Q: What does DFT (PBEsol) give for a Ti₂Te₃(010) slab (C2/m, #12) (7.5 Å slab)?
A: The electron affinity is 4.30 eV.

Task: estimate the DFT (PBEsol) result for P substituting for S (site 2 of 2) in MgCd2S3 (Immm) (1 in 15).
Answer: substitution energy 2.46 eV

Task: estimate the DFT (PBEsol) result for a CoMo₂W₂(010) slab (Cm, #8) (7.8 Å slab).
Answer: net moment 0.18 μB/atom

Task: estimate the rVV10 result for WMoS4 (R3m).
Answer: computed widest gap near the Fermi level 0.784 eV and computed gap between filled and empty levels 0.784 eV
When WMoS4 (alloy, P63/mmc) is measured, the band gap is 1.4 eV (photoluminescence at ambient conditions).

Q: What does r2SCAN meta-GGA give for an AlNiCa(010) slab (Pbcm, #57) (7.5 Å slab)?
A: The surface energy is 1.43 J/m2.

Q: What does r2SCAN meta-GGA give for an ordered PbS₀.₅Te₀.₅(11-20) slab (R3m, #160) (6.4 Å slab)?
A: The surface energy is 0.30 J/m2.

Q: What does r2SCAN+rVV10 give for Co on the Pd site in pyrite-type PdN₂ (1 in every 16 substituted) (remark: doubtful)?
A: The substitution energy is -0.24 eV.

Q: What does SOGGA11 give for a neutral N interstitial in ordered In₀.₅Al₀.₅N (Pmn2₁, #31) (cell size N_atoms = 32)?
A: The net spin moment of the cell is 1 μB and the largest spin moment on one atom is 0.389 μB.

Q: What does DFT (PBEsol) give for Ni on the Au site in AuCo₂Sc₅ (Fmmm, #69) (1 in every 4 substituted)?
A: The density of states within about 0.4 eV of the Fermi level is 1.019 states/eV per atom.

Task: estimate the r2SCAN+SOC result for an ordered In₀.₄Ga₀.₆P₀.₈As₀.₂(010) slab (Cm, #8) (4.0 Å slab) (remark: doubtful: it includes the strain energy of another functional's geometry).
Answer: surface energy 0.59 J/m2

Q: What does HSE06 hybrid DFT give for Ti on the I site in CsIO₃ (Pmn2₁, #31) (1 in every 6 substituted)?
A: The computed widest gap near the Fermi level is 2.971 eV, the computed gap between filled and empty levels is 2.971 eV, the net spin moment of the cell is 1 μB and the largest spin moment on one atom is 0.574 μB.
Measurements on undoped CsIO3 (R3m) find a band gap of 4.2 eV (powder).

Task: estimate the HSE06 hybrid DFT result for Au5Cu (P-62m).
Answer: density of states within about 0.4 eV of the Fermi level 0.273 states/eV per atom

Q: What does r2SCAN+rVV10 give for vanadium on the W site in Rh₃W (P6₃/mmc, #194) (1 in every 6 substituted)?
A: The substitution energy is -0.62 eV.

Task: estimate the HSE06 hybrid DFT result for AlCdSbS (R3m, #160).
Answer: mean electron mass 0.17 m_e

Task: estimate the vdW-DF2 result for RuFeScCP (Cmc2₁, #36).
Answer: density of states within about 0.4 eV of the Fermi level 0.515 states/eV per atom

Q: What does HSEsol give for an AuFeSr₂O₆(11-20) slab (R-3, #148) (11.2 Å slab) (remark: not the ground state)?
A: The net moment is 0.40 μB/atom.

Q: What does HSE12 give for GaAlCuTi₆ (P-6, #174)?
A: The volume is 16.0 Å³/atom.

Q: What does MGGAC give for InAlPAs (P1)?
A: The computed widest gap near the Fermi level is 2.099 eV and the computed gap between filled and empty levels is 2.099 eV.

Q: What does r2SCAN meta-GGA give for a Cu₃Ir(100) slab (P4/nmm, #129) (8.0 Å slab)?
A: The work function is 4.69 eV.

Task: estimate the HSE06 hybrid DFT result for an AlZnTi₃(010) slab (Cmcm, #63) (10.3 Å slab).
Answer: work function 4.16 eV

Task: estimate the SevenNet-0 (machine-learned potential) result for Cu₃Ni₂Pt (P-6m2, #187).
Answer: elastic constant C44 38.50 GPa, Poisson's ratio (Hill average) 0.382, longitudinal speed of sound in a polycrystal 4.519 km/s, transverse speed of sound in a polycrystal 1.975 km/s and elastic Debye temperature 287.8 K

Q: What does AM05 give for a ZnMgSrGe₂(100) slab (I-4m2, #119) (8.8 Å slab)?
A: The density of states within about 0.2 eV of the Fermi level is 0.285 states/eV per atom.

Q: What does HSE06 hybrid DFT give for YCuOSe (P4/nmm)?
A: The lattice constant a is 3.875 Å, the lattice constant c is 8.783 Å, the density is 6.231 g/cm³, the mean distance to the nearest neighbour is 2.373 Å and the mean distance from Se to its 4 nearest neighbours is 2.517 Å.
In the lab, it shows a = 3.879, c = 8.731 Å (tetragonal layered LaCuOS-type, powder XRD).

Q: What does PBEsol0 give for a neutral Al antisite on the As site in ordered Ga₀.₅Al₀.₅As₀.₅Sb₀.₅ (P3m1, #156) (cell size N_atoms = 36)?
A: The net spin moment of the cell is 2 μB and the largest spin moment on one atom is 0.091 μB.